With PBE, we obtain for a two-dimensional (2D) nanosheet of ZrPtSe2Te2 (Pm) (1-layer) (remark: doubtful: it includes the strain energy of another functional's geometry) a formation energy of -0.71 eV/atom. With SevenNet-0 (machine-learned potential), we obtain for Cs2PdHgICl5 (I4mm) a formation energy of -1.18 eV/atom. Calculations on SnSiC2 (P6_3mc) with PBE yield a formation energy of 0.40 eV/atom. With r2SCAN+SOC, we obtain for Cs2LaYZn2Te6 (C2/m) (remark: doubtful: it includes the strain energy of another functional's geometry) a formation energy of -1.34 eV/atom. Calculations on FeSb2 (Pnnm) with SevenNet-0 (machine-learned potential) yield a formation energy of -0.07 eV/atom. Experiment gives it a formation enthalpy of -15.1 kJ/mol, or -0.0522 eV/atom (298 K). Calculations on WCrSi4 (C2/m) with MACE-MPA-0 (machine-learned potential) yield a formation energy of -0.31 eV/atom. With PBE+D3, we obtain for cuprite Cu2O (remark: doubtful: it includes the strain energy of another functional's geometry) a formation energy of -0.31 eV/atom. When Cu2O (Pn-3m) is measured, the formation enthalpy is -168.6 kJ/mol (cuprite, 298 K). Calculations on Ga4Al2P3SbAs2 (Cm) with PBEsol (remark: doubtful: it includes the strain energy of another functional's geometry) yield a formation energy of -0.33 eV/atom. Calculations on MnP-type PdSi (Pnma) with LDA (remark: doubtful: it includes the strain energy of another functional's geometry) yield a formation energy of -0.63 eV/atom. Experiment gives it a formation enthalpy of -57.8 kJ/mol. With PET-OMat-S (machine-learned potential), we obtain for Zn4SSeTe2 (Amm2) a formation energy of -0.58 eV/atom. Calculations on Al5CuNi4 (C2/m) with PBE yield a formation energy of -0.53 eV/atom. With r2SCAN, we obtain for alpha-CsPbI3 (Pm-3m) a formation energy of -1.31 eV/atom. Experiment gives CsPbI3 (Pnma) a formation enthalpy of -538.9 kJ/mol (solution calorimetry in DMSO). Calculations on wolframite-type ScTaO4 with PBE (remark: doubtful: it includes the strain energy of another functional's geometry) yield a formation energy of -3.26 eV/atom. Calculations on Ta3AlCN3 (Pmm2) with r2SCAN yield a formation energy of -0.92 eV/atom. Calculations on La9Pd2Pt4 (P1) with r2SCAN yield a formation energy of -0.95 eV/atom. With r2SCAN, we obtain for HfZr2C3 (Immm) (remark: doubtful: it includes the strain energy of another functional's geometry) a formation energy of -1.10 eV/atom.